Simulation summary

CuCo2(100) (I4/mmm, No. 139), t_film = 5.1 Å by GGA-PBE -> net magnetic moment 1.2 μB per atom
Bi3Se4 (R-3m, No. 166) by r2SCAN+D3(BJ) -> lattice constant a 4.318 Å, lattice constant c 37.85 Å [experiment: a = 4.23, c = 40.4 Å (powder XRD)]
PtNiCuZn (Pmm2) by PET-OMat-S (machine-learned potential) -> volume 13 Å³ per atom
half-Heusler SnAuLu by r2SCAN+D3(BJ) (remark: doubtful: so small a gap may close between the k-points) -> calculated band gap 0.1 eV
ilmenite-type magnesium metastannate (R-3, No. 148), Mg_Sn×, supercell of 40 atoms by GGA-PBEsol -> mean outward shift of the defect site's first shell of neighbours 0.012 Å, largest shift of a host atom 0.082 Å
rock-salt indium nitride(001) (Fm-3m, No. 225), t_film = 4.7 Å by GGA-PBEsol (remark: doubtful) -> work function 4.3 eV
Al3GaAs4 (Pm-3m) by GGA-PBE -> bulk modulus 79 GPa
Co4NbTi (F-43m, No. 216), Ru_Co, sublattice concentration 1/16 by r2SCAN+rVV10 (remark: doubtful: it includes the strain energy of another functional's geometry) -> substitution energy -0.1 eV
TiSi (Cmmm) by GGA-PBEsol -> formation energy -0.6 eV per atom [experiment: TiSi (orthorhombic, Pnma): formation enthalpy = -39.2 kcal/mol]
ordered Hg0.125Zn0.875Te (Pm, No. 6) by PET-OMat-S (machine-learned potential) -> shear modulus (Hill average) 18.02 GPa, Young's modulus (Hill average) 47.03 GPa, Poisson's ratio (Hill average) 0.305
Mg3ICl5 (P31m, No. 157) by LDA -> volume 23 Å³ per atom
ScGe2SbSe5 (P3m1, No. 156), 2D sheet, 1-layer by GGA-PBE -> calculated smallest direct gap 0.770 eV